formula  symmetry  case  functional  remark  average volume per atom [Å^3/atom]  measured
CoCu4O5  P3m1  -  DFT-PBEsol  -  11.0  -
SnGe2SiO8  P-1  -  CHGNet 0.3.0 (machine-learned potential)  -  9.9  -
Al3N2P  P3m1  -  DFT-PBE  -  13.5  -
BaAl2ZrO6  P4/mmm  -  DFT-PBE  -  10.7  -
alpha-Zn3P2  -  +3% (100) biaxial strain  PET-OMat-S (machine-learned potential)  -  19.7  unstrained Zn3P2 (P42/nmc): volume = 18.59 Å³/atom (diffraction)
CsRbCl8  Pc  -  PET-OMat-S (machine-learned potential)  -  35.2  -
GaSBr  Pmmn  -  DFT (LDA)  -  21.9  -
NbAs2  I4/mmm  -  SevenNet-l3i5 (machine-learned potential)  doubtful: it relaxed to a cell whose proportions differ from the given one's by over 8%  18.2  NbAs2 (C2/m): volume = 18.01 Å³/atom (295 K, diffraction)
InGa  C2/m  -  PET-OMat-S (machine-learned potential)  -  23.6  -
InGaAl2O6  Cm  -0.75% (010) biaxial strain  MACE-MPA-0 (machine-learned potential)  -  11.1  -
In6Se7  P2_1/m  -  DFT (LDA)  -  24.7  In6Se7 (P21): volume = 25.55 Å³/atom (diffraction)
CrB-type YSi  -  -  MACE-MPA-0 (machine-learned potential)  -  21.7  -
EuLa3Pt2Al14  Imm2  -  PBE+U  -  20.9  -
Ag4OI2  I4/mmm  -  DFT-PBEsol  -  21.3  -
cubic LaAlO3  Pm-3m  -  DFT (LDA)  -  10.5  volume = 11.11 Å³/atom (diffraction)
ScIn2Bi2As  P-6m2  -  r²SCAN+rVV10  -  35.1  -
Sr  P6_3/mmc  -  CHGNet 0.3.0 (machine-learned potential)  -  54.8  Sr (Fm-3m): volume = 56.32 Å³/atom (diffraction)
Cs2AgAuI3Cl3  Fmm2  -  DFT-PBE  -  39.5  -
SrPbTiSnO6  Pmm2  -  MACE-MPA-0 (machine-learned potential)  -  13.4  -
delafossite CuInO2  R-3m  -  DFT-PBEsol  -  13.6  volume = 13.60 Å³/atom (diffraction)
Y4HfZrO10  Amm2  +2.25% biaxial strain in the (100) plane  SevenNet-0 (machine-learned potential)  -  16.4  -
SiGe7  Pmm2  +2% biaxial strain in the (100) plane  DFT-PBE  -  24.2  -
PtNi3Pd2Si2  Pm  -  DFT-PBE  -  12.9  -
hcp Fe  P63/mmc  -  DFT-PBEsol  -  9.8  Fe (Im-3m): volume = 11.73 Å³/atom (diffraction)
LiBaAs  P-6m2  -  DFT (LDA)  -  25.5  -
B2 CoFe  Pm-3m  -  DFT-PBEsol  -  11.0  volume = 11.66 Å³/atom (diffraction)
La2Ru3Fe3Si4  P2/m  -1% axial strain in the [010] direction  DFT-PBEsol  -  15.3  -
AuInSe2  P3m1  -  DFT-PBEsol  -  27.5  -
SrTiO3  R3m  -  DFT-PBEsol  -  11.8  SrTiO3 (Pm-3m): volume = 11.91 Å³/atom (diffraction)
TiMoN2  P-3m1  P-3m1 order with 62% unlike pairs  DFT-PBEsol  -  9.6  -
PbAl2TiO6  P4/mmm  -  MACE-MPA-0 (machine-learned potential)  -  10.4  -
Cs2AgTiF6  Fm-3m  at 3 GPa  PET-OMat-S (machine-learned potential)  -  17.5  -